| Crystal | Symmetry | Case | Functional | Remark | Result | measured |
|---|---|---|---|---|---|---|
| monoclinic Mg6Al6As8S15 | #10 | gap: HSE06, wavelength: 589, thickness: 500 | r2SCAN+rVV10 with independent particles and HSE06's gap, at long wavelengths | - | n(0) (IPA) 2.59; zero-frequency birefringence at the independent-particle level 0.261 | - |
| CsLi2Cl3 | Pbcn | - | HSE06 | - | calculated energy gap 6.89 eV | - |
| trigonal Ni2Ga2Ge | #164 | - | r²SCAN | - | ΔE_f -0.30 eV per atom | - |
| tetragonal Ba2Sr2Hg | #139 | wavelength: 555, thickness: 10 | GGA-PBEsol | - | ΔR between polarizations at 555 nm 13 points | - |
| monoclinic TlAg4Te4 | #12 | - | r2SCAN+rVV10, for the best-conducting or the mean polarisation | above a zero of ε1 at 2.46 eV that is too damped to count | first plasmon energy E_p (best-conducting or mean polarisation) 11.11 eV | - |
| cubic Ta2MoOs | #225 | - | r²SCAN | - | ρ 16.60 g/cc; formation energy with respect to competing phases -85 meV/atom; cohesive energy 7.87 eV per atom; N(E_F) 0.25 per eV per atom | - |
| monoclinic PbBiO | #11 | - | rev-vdW-DF2 | - | net magnetization 0.00 μ_B/atom | - |
| orthorhombic zinc germanium nitride (ZnGeN2) | #21 | - | HSE06 | - | calculated energy gap 2.87 eV | ZnGeN2 (Pna21): band gap 3.2 eV |
| KNi2As2 | I4/mmm | - | r²SCAN | - | net magnetization 0.00 μ_B/atom | - |
| orthorhombic NaAg3O2 | #72 | - | r²SCAN | - | m_h* along the heaviest direction 5.07 mₑ; splitting between the top two valence bands at the VBM 0.07 eV; minimum interband spacing to the next-higher band over near-edge electron states 1.14 eV; closest approach in energy of the top valence band to the next lower band around the VBM 0.03 eV; larger of the average electron and hole effective masses 1.10 mₑ | - |
| hexagonal LiSrBr3 | #194 | - | r²SCAN | - | ΔE_f -2.08 eV per atom | - |
| trigonal YCuZnP2 | #156 | - | r²SCAN | - | ρ 5.25 g/cc; formation energy with respect to competing phases -37 meV/atom; cohesive energy 4.17 eV per atom | - |
| trigonal Ti4MoSb | #164 | - | r²SCAN | - | volume per atom 17.2 Å^3/atom | - |
| rhombohedral Ge2SeS | #160 | - | optB86b-vdW | - | ΔE_f -0.27 eV per atom | - |
| tetragonal KLu2Te6 | #99 | - | r2SCAN+rVV10 | - | volume per atom 30.8 Å^3/atom | - |
| Ba2CdTeO6 | Fm-3m | - | GW (G0W0@r2SCAN) | - | calculated energy gap 3.35 eV | Ba2CdTeO6 (I4/m): band gap 3.3 eV (powder, diffuse reflectance) |
| cubic CsInBr3 | #225 | - | r2SCAN+rVV10 | - | m_h* along the heaviest direction 0.51 mₑ; splitting between the top two valence bands at the VBM 2.26 eV; minimum interband spacing to the next-higher band over near-edge electron states 3.49 eV; closest approach in energy of the top valence band to the next lower band around the VBM 1.93 eV | - |
| ilmenite-type lithium tantalate | - | - | r2SCAN+rVV10 | - | ρ 7.12 g/cc; formation energy with respect to competing phases 59 meV/atom; cohesive energy 6.63 eV per atom | LiTaO3 (R3c): density 7.456 g/cm³ (single crystal, congruent composition) |
| rhombohedral lanthanum aluminate | #167 | - | r2SCAN+rVV10 | - | net magnetization 0.00 μ_B/atom | - |
| hexagonal BaAlSn | #187 | - | r2SCAN+rVV10 | - | ρ 4.88 g/cc; cohesive energy 3.73 eV per atom; N(E_F) 0.527 per eV per atom | - |
| tetragonal RbScF4 | #123 | - | HSE06 | - | calculated smallest valence-to-conduction band separation at the same k-point 8.31 eV | - |
| CaCdH | Cmcm | - | r²SCAN | - | ρ 4.14 g/cc; cohesive energy 2.24 eV per atom; N(E_F) 0.346 per eV per atom | - |
| defect chalcopyrite mercury thiogallate | - | - | DD-r2SCANH with spin-orbit coupling | - | calculated energy gap 3.01 eV | band gap 2.84 eV |
| tetragonal RbBrCl | #139 | - | r2SCAN+rVV10 | - | volume per atom 35.3 Å^3/atom | - |